| formula | space group | system | expt. | functional | remark | result |
|---|---|---|---|---|---|---|
| ThSi2-type ErSi₂ | - | - | - | HISS | doubtful: it relaxed to a cell whose proportions differ from the given one's by over 8% | electronic density of states near the Fermi level (within about 0.2 eV) 0.299 states/eV per atom; spin polarization near the Fermi level -36.51 %; maximum spin magnetic moment on a single atom 2.165 μB |
| tetragonal Cd-Pt-Li compound Cd₃Pt₄Li | I4/mmm | at the lattice parameters of Cd₃Pt₄In | - | BEEF-vdW | - | electronic density of states near the Fermi level (within about 0.2 eV) 0.343 states/eV per atom |
| tetragonal Zr-Pd compound ZrPd₃ | I4/mmm | at the lattice parameters of TaPd₃ | - | r²SCAN | - | electronic density of states near the Fermi level (within about 0.2 eV) 0.342 states/eV per atom; ⟨vF⟩ 5.352 10⁵ m/s; Drude plasma energy ħω_p averaged over directions 4.546 eV; ħω_p,ab 4.521 eV; ħω_p,c 4.593 eV; bulk resistivity × MFP, directional mean 15.94 10⁻¹⁶ Ω m² |
| Ba2CaNbO6 | C2/m | - | - | MS-PBEl | - | electronic density of states near the Fermi level (within about 0.2 eV) 0.909 states/eV per atom |
| tetragonal barium copper aluminum silicide BaCuAlSi₂ | I-4m2 | - | - | LAK | - | electronic density of states near the Fermi level (within about 0.2 eV) 0.191 states/eV per atom |
| hexagonal Ni-Ag-Sn compound NiAg₂Sn₂ | P-6m2 | - | - | r²SCAN | - | electronic density of states near the Fermi level (within about 0.2 eV) 0.356 states/eV per atom |
| rhombohedral Sr-Mg-Au-Ga compound SrMgAuGa | R3m | - | - | r²SCAN | - | electronic density of states near the Fermi level (within about 0.2 eV) 0.544 states/eV per atom; Drude plasma energy ħω_p averaged over directions 4.512 eV; ħω_p,ab 5.124 eV; ħω_p,c 2.923 eV; bulk resistivity × MFP, directional mean 17.30 10⁻¹⁶ Ω m²; (ρλ)_ab 14.07 10⁻¹⁶ Ω m² |
| orthorhombic Ga₂InNAs₂ | Imm2 | [100], [001] shear strain component = +3.38% | - | LDA | - | electronic density of states near the Fermi level (within about 0.2 eV) 0.085 states/eV per atom |
| tetragonal EuLaPo₂ | P4/mmm | [001], [100] shear strain component = +0.75% | - | HSE06 | - | electronic density of states near the Fermi level (within about 0.2 eV) 0.335 states/eV per atom; spin polarization near the Fermi level 2.93 %; maximum spin magnetic moment on a single atom 6.996 μB; E(ε) − E(0) 0.085 meV per atom; shear stress σs 0.098 GPa |
| rhombohedral Sc₂GeSe | R-3m | - | - | OFR2 | - | electronic density of states near the Fermi level (within about 0.2 eV) 0.183 states/eV per atom; ⟨vF⟩ 5.436 10⁵ m/s |
| BaSrTa2O6 | P4/mmm | - | - | HSE06 | - | electronic density of states near the Fermi level (within about 0.2 eV) 0.210 states/eV per atom |
| tetragonal ordered Sn₀.₂₅Ge₀.₇₅ | P-4m2 | - | - | HSE06 | - | electronic density of states near the Fermi level (within about 0.2 eV) 0.012 states/eV per atom |
| cubic ordered InSb₀.₂₅As₀.₇₅ | Pm-3m | - | - | AM05+SOC | - | electronic density of states near the Fermi level (within about 0.2 eV) 0.589 states/eV per atom |
| tetragonal Ru₂La₂GeSi | P4mm | 4 GPa | - | HSEsol | - | electronic density of states near the Fermi level (within about 0.2 eV) 0.623 states/eV per atom |
| trigonal WVSe₃Te | P3m1 | at the lattice parameters of TaWSe₃Te | - | rVV10 | - | electronic density of states near the Fermi level (within about 0.2 eV) 0.183 states/eV per atom; spin polarization near the Fermi level -56.81 %; maximum spin magnetic moment on a single atom 0.896 μB |
| trigonal AlGa₃N₂P₂ | P3m1 | - | - | MS-PBEl | - | electronic density of states near the Fermi level (within about 0.2 eV) 0.074 states/eV per atom |
| L12 Pd₃Fe | - | - | ordered moment = 2.73 μB (ordered AuCu3 type, for Fe) | HSE06 | - | electronic density of states near the Fermi level (within about 0.2 eV) 0.359 states/eV per atom; spin polarization near the Fermi level -37.39 %; maximum spin magnetic moment on a single atom 3.847 μB |
| cubic ordered Al₀.₂₅In₀.₇₅Te | Pm-3m | - | - | PBEsol | doubtful | electronic density of states near the Fermi level (within about 0.2 eV) 0.371 states/eV per atom |
| orthorhombic Ni₂Gd₂Si₅Ge | Amm2 | - | - | PBEsol | - | electronic density of states near the Fermi level (within about 0.2 eV) 0.327 states/eV per atom; spin polarization near the Fermi level -12.67 %; shear modulus (VRH average) 64.62 GPa; VRH Young's modulus 164.3 GPa; maximum spin magnetic moment on a single atom 6.910 μB; Voigt-Reuss-Hill Poisson ratio ν_VRH 0.271 |
| monoclinic Ti-Rh-Cu compound TiRhCu | C2/c | - | - | r²SCAN+D3(BJ)-ATM | - | electronic density of states near the Fermi level (within about 0.2 eV) 0.442 states/eV per atom |
| rhombohedral Ba-Cu-Zn compound Ba₂CuZn | R3m | 1.5 GPa | - | rev-vdW-DF2 | - | electronic density of states near the Fermi level (within about 0.2 eV) 0.868 states/eV per atom; ⟨vF⟩ 3.787 10⁵ m/s |
| anti-ReO3-type Na₃N | - | - | - | rev-vdW-DF2 | - | electronic density of states near the Fermi level (within about 0.2 eV) 0.677 states/eV per atom; ⟨vF⟩ 1.304 10⁵ m/s |
| hexagonal Pt-Zn-Ag compound PtZnAg₂ | P-6m2 | at the lattice parameters of PtAuAg₂ | - | PBEsol | - | electronic density of states near the Fermi level (within about 0.2 eV) 0.371 states/eV per atom; Drude plasma energy ħω_p averaged over directions 6.930 eV; ħω_p,ab 7.610 eV; ħω_p,c 5.314 eV; bulk resistivity × MFP, directional mean 9.622 10⁻¹⁶ Ω m²; (ρλ)_ab 7.996 10⁻¹⁶ Ω m² |
| hexagonal titanium copper germanide TiCuGe | P-62m | - | - | HSE06 | - | electronic density of states near the Fermi level (within about 0.2 eV) 0.549 states/eV per atom |
| rhombohedral titanium gold carbide Ti₂Au₂C | R-3m | - | - | WC | - | electronic density of states near the Fermi level (within about 0.2 eV) 0.461 states/eV per atom |
| tetragonal Sr-Na-La-Ir compound Sr₂NaLaIr | P4/mmm | at the lattice parameters of Sr₂CaLaIr | - | AM05 | - | electronic density of states near the Fermi level (within about 0.2 eV) 0.600 states/eV per atom |
| orthorhombic V-Al compound VAl | Cmmm | - | - | LAK | - | electronic density of states near the Fermi level (within about 0.2 eV) 0.609 states/eV per atom; ⟨vF⟩ 3.959 10⁵ m/s |
| NbRh3Ga2 | P4/mmm | on the lattice of VRh3Ga2 | - | PBEsol | - | electronic density of states near the Fermi level (within about 0.2 eV) 0.308 states/eV per atom |
| tetragonal Nb-Ir-Cu compound NbIr₂Cu | P4/mmm | - | - | LDA | - | electronic density of states near the Fermi level (within about 0.2 eV) 0.246 states/eV per atom; ⟨vF⟩ 5.085 10⁵ m/s |
| hexagonal palladium silicide Pd₂Si₃ | P6₃/mmc | - | - | LDA | - | electronic density of states near the Fermi level (within about 0.2 eV) 0.273 states/eV per atom |
| Ni2AlGa | P4/mmm | - | - | r²SCAN | - | electronic density of states near the Fermi level (within about 0.2 eV) 0.415 states/eV per atom; ⟨vF⟩ 6.836 10⁵ m/s |
| L21 SnFeCo₂ | - | - | - | r²SCAN+rVV10 | - | electronic density of states near the Fermi level (within about 0.2 eV) 0.144 states/eV per atom; spin polarization near the Fermi level 96.54 %; maximum spin magnetic moment on a single atom 3.202 μB |